Rh$_{4}$PdPt$_{3}$ intermetallic (C2/m)
functional: r2SCAN meta-GGA
hydrostatic bulk modulus: 251 GPa

Zr$_{3}$Ni$_{8}$Au intermetallic (P3m1)
functional: r2SCAN meta-GGA
hydrostatic bulk modulus: 187 GPa

CH$_{10}$AlFN$_{2}$O$_{6}$P$_{2}$ (Cmcm)
functional: r2SCAN+rVV10
hydrostatic bulk modulus: 28.5 GPa

HfSi$_{2}$O$_{6}$ (C2/c)
functional: r2SCAN meta-GGA
hydrostatic bulk modulus: 105 GPa

lanthanum iridium silver arsenide (La$_{2}$Ir$_{3}$AgAs$_{4}$) (P$\bar{4}$m2)
functional: r2SCAN meta-GGA
hydrostatic bulk modulus: 140 GPa

bismuth fluoride (Bi$_{4}$F$_{15}$) (R$\bar{3}$c)
functional: r2SCAN meta-GGA
hydrostatic bulk modulus: 53.8 GPa

Mg2(SO3)(SO4) (P-1)
functional: r2SCAN meta-GGA
hydrostatic bulk modulus: 61.5 GPa

Rh$_{2}$Pd$_{3}$ intermetallic (R$\bar{3}$m)
functional: r2SCAN meta-GGA
hydrostatic bulk modulus: 210 GPa

Sc$_{2}$HfZr$_{4}$ intermetallic (R3m)
functional: r2SCAN meta-GGA
hydrostatic bulk modulus: 82.8 GPa

CaSiN2 (Pbca)
functional: r2SCAN meta-GGA
hydrostatic bulk modulus: 142 GPa

Zr$_{6}$RhIn$_{2}$ intermetallic (P$\bar{6}$2m)
functional: r2SCAN meta-GGA
hydrostatic bulk modulus: 107 GPa

calcium yttrium iridium boride (CaYIr$_{6}$B$_{4}$) (Pmmm)
functional: r2SCAN meta-GGA
hydrostatic bulk modulus: 252 GPa

yttrium scandium carbide (Y$_{3}$ScC$_{2}$) (C2/m)
functional: r2SCAN+rVV10
hydrostatic bulk modulus: 65.8 GPa

BS (P-3m1)
functional: r2SCAN+rVV10
hydrostatic bulk modulus: 29.6 GPa
lab value: BS (rhombohedral r-BS, R-3m): bulk modulus 42.2 GPa (powder, 300 K, synchrotron X-ray diffraction in diamond anvil cell)

6R-tantalum disulfide
functional: r2SCAN+rVV10
hydrostatic bulk modulus: 37.9 GPa

barium titanium tantalum oxide (Ba$_{3}$TiTa$_{4}$O$_{15}$) (Pc)
functional: r2SCAN meta-GGA
hydrostatic bulk modulus: 163 GPa